DFT results

HfSe3 in P21/m, -0.5% biaxial strain in the (001) plane
functional: HSE06+D3(BJ)
computed energy gap: 0.48 eV
lab value: unstrained HfSe3 (P21/m): band gap 1.02 eV

scandium niobate in C2/m
functional: GW (G0W0@PBEsol)
computed energy gap: 5.08 eV
lab value: ScNbO4 (monoclinic wolframite-type, P2/c): band gap 4.8 eV (powder, UV-vis diffuse reflectance)

tellurium disulfide in C2, +1.2% (100) biaxial strain
functional: evGW0@PBEsol
computed energy gap: 1.73 eV

RhB in I41md
functional: HSE
computed energy gap: 0.00 eV

SnIn3 in Pmmn
functional: MS-B86bl
computed energy gap: 0.00 eV
lab value: SnIn3 (I4/mmm): band gap 0 eV (a metal, no gap)

Sn7C in P-43m, shear strain of +3% between the [001] and [110] directions
functional: r2SCAN+rVV10
computed energy gap: 0.00 eV

epsilon-bismuth(III) oxide, -1.5% (100) biaxial strain
functional: GGA-PBEsol
computed energy gap: 2.24 eV
lab value: Bi2O3 (phase not stated): band gap 2.8 eV (n-type)

IrCrSe in Cmcm, using the CrIrTe cell parameters
functional: HSE12
computed energy gap: 0.00 eV